SevenNet-0 (machine-learned potential) gives CoFe in C2/m, monoclinic (+4.5% uniaxial strain along [010]) an atomic volume of 11.6 Å3/atom. As measured, unstrained CoFe (Pm-3m) has a volume of 11.66 Å³/atom (diffraction).

PBEsol predicts that Pb2ZrTaO6 in Fm-3m has an atomic volume of 13.7 Å3/atom.

PBEsol predicts that ordered MgS0.5Se0.5 in P-4m2, tetragonal (+1% biaxial strain in the (001) plane) has an atomic volume of 24.4 Å3/atom.

LDA gives IrPt2NiSi4 in Pm, monoclinic (-1.5% biaxial strain in the (100) plane) an atomic volume of 13.5 Å3/atom.

PW91 gives ordered CoGe0.5Si0.5 in P21, monoclinic an atomic volume of 11.7 Å3/atom.

r²SCAN predicts that ordered GaP0.25As0.25Sb0.5 in Pm, monoclinic (+2.4% uniaxial strain along [100]) has an atomic volume of 25.2 Å3/atom.

LDA gives Ba2SnSi2O8 in P4bm, tetragonal an atomic volume of 14.6 Å3/atom.

optB88-vdW gives fcc aluminium (started as fcc) an atomic volume of 16.6 Å3/atom. In the lab, Al (Fm-3m) shows a volume of 16.41 Å³/atom (diffraction).

PET-MAD-S 1.6 (machine-learned potential) predicts that Cs2LiAsI6 in P4/mmm (+1% biaxial strain in the (001) plane) has an atomic volume of 40.9 Å3/atom.

PBEsol predicts that La2YTaO7 in Cmmm has an atomic volume of 14.4 Å3/atom.

PET-MAD-S 1.6 (machine-learned potential) gives HfSn3Se8 in Pm-3m, cubic an atomic volume of 25.3 Å3/atom.

PBE+D3(BJ) gives Nb3ReS8 in R3m, rhombohedral an atomic volume of 17.9 Å3/atom.

LDA gives Hf4Ta3 in Imm2, orthorhombic an atomic volume of 19.2 Å3/atom.

PET-OMat-S (machine-learned potential) gives AuCuO2 in R-3m, rhombohedral an atomic volume of 14.6 Å3/atom.

PET-OMAD-S (machine-learned potential) gives ordered GaP0.5As0.5 in P213, cubic an atomic volume of 19.6 Å3/atom.

PBEsol predicts that trigonal tellurium in P3121, trigonal (+1.5% biaxial strain in the (10-10) plane) has an atomic volume of 32.3 Å3/atom. Experimentally, unstrained Te (P3121) has a volume of 34.00 Å³/atom (diffraction).

MACE-MPA-0 (machine-learned potential) gives RuMn3O8 in Pm (+0.8% uniaxial strain along [100]) (remark: not the ground state) an atomic volume of 11.3 Å3/atom.

PBEsol predicts that Ge3SiO8 in R-3 has an atomic volume of 8.4 Å3/atom.

r2SCAN+rVV10 gives ZrWTe4 in P2/m an atomic volume of 27.7 Å3/atom.

PBE+D3(BJ) gives ordered Cd0.5Zn0.5SnO2 in Pmm2, orthorhombic (at 3 GPa) an atomic volume of 15.4 Å3/atom.

Stillinger-Weber (force field) predicts that wurtzite CdSe in P63mc has an atomic volume of 27.7 Å3/atom. When it is measured, the volume is 28.05 Å³/atom (diffraction).

SevenNet-l3i5 (machine-learned potential) gives Ba3ZrTi2O9 in P4mm, tetragonal (+2% biaxial strain in the (001) plane) an atomic volume of 14.3 Å3/atom.

PET-MAD-S 1.6 (machine-learned potential) predicts that Sc2YN3 in I4/mmm, tetragonal has an atomic volume of 12.5 Å3/atom.

PBE predicts that NaYBi in I4/mmm (-4.5% biaxial strain in the (001) plane) has an atomic volume of 27.5 Å3/atom.

PBE gives ordered In0.6Ga0.2Al0.2Sb in Cm, monoclinic (-3% biaxial strain in the (100) plane) an atomic volume of 32.5 Å3/atom.

PBE gives Sn2GeSiO8 in R3m an atomic volume of 23.9 Å3/atom.

PBEsol gives KLaZr2O6 in Fm-3m, cubic an atomic volume of 14.0 Å3/atom.

PBE+U predicts that K4Ni2VO6 in C2/m, monoclinic has an atomic volume of 17.1 Å3/atom.

vdW-DF-cx gives ordered Ba0.5Sr0.5HfO3 in Amm2, orthorhombic an atomic volume of 14.2 Å3/atom.

vdW-DF-C09 gives MnSnS3 in R3m, rhombohedral an atomic volume of 19.5 Å3/atom.

PET-OMAD-S (machine-learned potential) predicts that WRu2 in Fd-3m, cubic has an atomic volume of 14.5 Å3/atom.

PBE predicts that YScNb2O8 in P1 (-1% uniaxial strain along [010]) has an atomic volume of 11.7 Å3/atom.